Q: What does HSE06, on the structure from r²SCAN, of the electrons alone, at long wavelengths give for monoclinic Gd5C2Cl9 [P2_1/c, No. 14]?
A: The linear birefringence is 0.138 and the refractive index is 1.946.

Q: What does r²SCAN, of the electrons alone, at long wavelengths give for triclinic CaGe2O5 [P-1, No. 2]?
A: The linear birefringence is 0.060 and the refractive index is 1.883.

Q: What does r²SCAN, of the electrons alone, at long wavelengths give for orthorhombic strontium magnesium fluoride (SrMgF4) [Cmc2_1, No. 36]?
A: The linear birefringence is 0.024 and the refractive index is 1.452.

Q: What does r²SCANh, of the electrons alone, at long wavelengths give for monoclinic InGa3O6 [Cm, No. 8]?
A: The linear birefringence is 0.044 and the refractive index is 1.916.

Task: estimate the HSE06, of the electrons alone, at long wavelengths result for monoclinic Ga2Si2O7 [P2_1/c, No. 14].
Answer: linear birefringence 0.031 and refractive index 1.711

Task: estimate the r²SCANh, of the electrons alone, at long wavelengths result for tetragonal LiBeAs [P4/nmm, No. 129].
Answer: linear birefringence 0.315 and refractive index 2.800

Measurements on SrMoO4 (I41/a) find a refractive index of 1.91 (at 589 nm).
Task: estimate the r²SCANh, of the electrons alone, at long wavelengths result for scheelite-type SrMoO4 [I41/a].
Answer: linear birefringence 0.001 and refractive index 1.832

When InBO3 (R-3c) is measured, the refractive index is 1.8733 (at 643.8 nm, in the basal plane, minimum-deviation prism).
Q: What does r²SCANh, of the electrons alone, at long wavelengths give for calcite-type indium borate?
A: The linear birefringence is 0.099 and the refractive index is 1.818.

Task: estimate the r²SCANh, of the electrons alone, at long wavelengths result for Sr4Ti5Si4O22 [C2/m].
Answer: linear birefringence 0.169 and refractive index 1.948

Task: estimate the r²SCAN, of the electrons alone, at long wavelengths result for Ca3Ta2O8 [I41/a].
Answer: linear birefringence 0.006 and refractive index 1.969

Q: What does HSE06, on the structure from r²SCAN+U, of the electrons alone, at long wavelengths give for tetragonal Ca3Fe2Zr2SiO12 [I4_1/acd, No. 142]?
A: The linear birefringence is 0.009 and the refractive index is 1.937.

Task: estimate the HSE06, on the structure from r²SCAN, of the electrons alone, at long wavelengths result for rhombohedral MgMn2SnO6 [R3, No. 146].
Answer: linear birefringence 0.083 and refractive index 2.669

Measurements on TlInSe2 (I4/mcm) find a refractive index of 3.26 (at 1150 nm, along c, Sellmeier fit to earlier ellipsometry data).
Q: What does r²SCAN, of the electrons alone, at long wavelengths give for tetragonal thallium indium diselenide?
A: The linear birefringence is 0.151 and the refractive index is 2.903.

Q: What does r²SCAN, of the electrons alone, at long wavelengths give for orthorhombic HgZn3Te4 [Pmn2_1, No. 31]?
A: The linear birefringence is 0.040 and the refractive index is 2.925.

Task: estimate the r²SCANh, of the electrons alone, at long wavelengths result for wolframite InTaO4 [P2/c].
Answer: linear birefringence 0.076 and refractive index 2.071

Q: What does HSEsol, of the electrons alone, at long wavelengths give for SrSn3Se4 [R3m]?
A: The linear birefringence is 0.080 and the refractive index is 3.960.

Q: What does r²SCAN, of the electrons alone, at long wavelengths give for trigonal zinc tin nitride (ZnSnN2) [P3m1, No. 156]?
A: The linear birefringence is 0.149 and the refractive index is 2.750.

When GaP (F-43m) is measured, the refractive index is 3.31.
Q: What does HSEsol, of the electrons alone, at long wavelengths give for gallium phosphide (GaP)?
A: The linear birefringence is 0.000 and the refractive index is 2.998.

Task: estimate the r²SCANh, of the electrons alone, at long wavelengths result for BaTi6O13 [P-1].
Answer: linear birefringence 0.081 and refractive index 2.289

Q: What does HSE06, on the structure from r²SCAN+U, of the electrons alone, at long wavelengths give for monoclinic NbV3O8 [Cm, No. 8]?
A: The linear birefringence is 0.154 and the refractive index is 2.243.

Task: estimate the HSE06, on the structure from r²SCAN+U, of the electrons alone, at long wavelengths result for tetragonal CrTiSbO6 [P-42_1m, No. 113].
Answer: linear birefringence 0.155 and refractive index 2.204

Q: What does HSE06, on the structure from r²SCAN+U, of the electrons alone, at long wavelengths give for Al4V2O9 [P-3c1]?
A: The linear birefringence is 0.047 and the refractive index is 1.933.

Task: estimate the r²SCANh, of the electrons alone, at long wavelengths result for monoclinic AgGaTeS [Cc, No. 9].
Answer: linear birefringence 0.097 and refractive index 2.709

Experimentally, WO3 (phase not stated) has a refractive index of 2.2 (film, at 500 nm, effective index, CVD at 400 C on Si(111), as-deposited, ellipsometry).
Task: estimate the r²SCANh, of the electrons alone, at long wavelengths result for monoclinic tungsten(VI) oxide (WO3) [P2_1/c, No. 14].
Answer: linear birefringence 0.255 and refractive index 2.224